DFT results

According to MACE-MPA-0 (machine-learned potential), ScTaO₄ (No. 65) has a volume of 12.2 A^3/atom. At the DFT (PBEsol) level, TaNbW₂Ge₂Si₆ (No. 7) (2 + 2 superlattice) shows a volume of 14.2 A^3/atom. According to PET-MAD-S 1.6 (machine-learned potential), Ga2SbAs (P-4m2) (3 + 3 superlattice) has a bulk modulus B of 56 GPa. According to DFT (LDA), Ni₂InSb (No. 31) (remark: doubtful: it relaxed to a cell whose proportions differ from the given one's by over 8%) has a ΔE_f of -0.21 eV/atom. At the DFT (PBE) level, Y₂AlN₃ (No. 71) shows a volume of 12.9 A^3/atom. According to DFT (LDA), A15 Nb₃Pt (remark: doubtful: it includes the strain energy of another functional's geometry) has a ΔE_f of -0.40 eV/atom. At the DFT (PBEsol) level, Na₂Ag₂TeSe (No. 129) (2 + 2 superlattice) shows a volume of 23.0 A^3/atom. According to PBE+D3(BJ), a sheet of InGaS2 (two layers, parallel, S over Ga) has a cell parameter a of 3.723 Å, a ⟨d_NN⟩ of 2.443 Å, a distance between the outermost atomic planes of 12.86 Å and a vertical separation of the two layer centers of 7.917 Å. At the rVV10 level, Zn2PI (R3m) shows a calculated bandgap of 0.77 eV. At the DFT (PBE) level, SbAsFeGaO₆ (No. 146) (2 + 2 superlattice) (remark: not the ground state) shows a magnetic moment of 0.50 Bohr magnetons per atom. According to PET-OMat-S+D3(BJ) (machine-learned potential), In₃GaTe₂S₂ (No. 156) has an elastic tensor component C44 of 8.87 GPa, a highest Γ-point phonon frequency of the simulation cell of 259.9 cm^-1 and a ν_VRH of 0.285. At the DFT (PBEsol) level, Pd₂CoNiGe₂Si₂ (No. 6) (1 + 1 superlattice) shows a ΔE_f of -0.46 eV/atom. At the SCAN level, gamma-MoNi₃ shows a volume of 11.4 A^3/atom. In experiments on MoNi3 (Pmmn), the volume is 11.90 Å³/atom (diffraction). According to DFT (PBE), Nb₃Sb (No. 223) has a cell parameter a of 5.293 Å, a calculated density of 8.972 g cm⁻³, a ⟨d_NN⟩ of 2.724 Å and an average distance from Nb to its 14 nearest neighbors of 3.075 Å. As measured, it has a = 5.262 Å (A15) and a density of 8.83 g/cm³ (β-W). At the DFT (PBEsol) level, ZnCdC₂O₆ (No. 148) (1 + 1 superlattice) shows a harmonic mean of the directional hole effective masses of 1.684 m_0. According to DFT (PBEsol), Ta₂MoWCN (No. 6) (1 + 1 superlattice) has a volume of 12.8 A^3/atom. At the MACE-MPA-0 (machine-learned potential) level, InGa₂AlO₆ (No. 146) shows a ΔE_f of -2.19 eV/atom. According to DFT (PBEsol), anatase HfO₂ has an elastic tensor component C44 of 25.03 GPa. At the RPBE+D3(BJ) level, K₄BrClI₂ (No. 8) (1 + 1 superlattice) shows a harmonic mean of the directional hole effective masses of 1.099 m_0. At the PBE+D3(BJ) level, Zn₂SeTe (No. 156) shows an electron band mass of 0.09 m_0. At the PET-OMat-S (machine-learned potential) level, FeCo₂BSn (No. 123) shows a volume of 11.6 A^3/atom. According to DFT (r2SCAN), Pd₂PbGe (No. 31) has a calculated density of 10.91 g cm⁻³, a ⟨d_NN⟩ of 2.600 Å, a cell parameter a of 3.583 Å, a cell parameter along the b axis of 6.531 Å, a unit-cell parameter c of 6.407 Å and an average distance from Pb to its 8 nearest neighbors of 2.978 Å. According to SCAN, a freestanding sheet of PbI₂ (two layers, parallel, I over Pb) has an EA of 3.85 eV. According to PBEsol+D3(BJ), a freestanding sheet of GaSe (two layers, parallel, Se over a hollow) has a valence band maximum below the vacuum level of 5.40 eV. At the PET-OMat-S (machine-learned potential) level, TaZrNbN3 (P3m1) shows a bulk modulus B of 282 GPa. According to DFT (PBEsol), LiAl₃ (No. 139) has a ΔE_f of -0.08 eV/atom. According to SCAN, CsTlCl₃ (No. 225) has an electron band mass of 0.30 m_0. According to DFT (r2SCAN), TaNb₅N₆ (No. 189) has a DOS within ~0.4 eV of E_F of 0.174 states/eV per atom. At the PET-OMat-S (machine-learned potential) level, Zn3SSe2 (I-4m2) shows a ΔE_f of -0.74 eV/atom. According to DFT (PBEsol), HfZrN₂ (No. 12) has an average distance from N to its 6 nearest neighbors of 2.263 Å. At the DFT (LDA) level, a freestanding sheet of WSSe (two layers, turned 180°, S over Se) (remark: doubtful) shows a valence band maximum below the vacuum level of 4.68 eV. At the rVV10 level, HfVSiGe (No. 25) shows a DOS within ~0.4 eV of E_F of 0.780 states/eV per atom.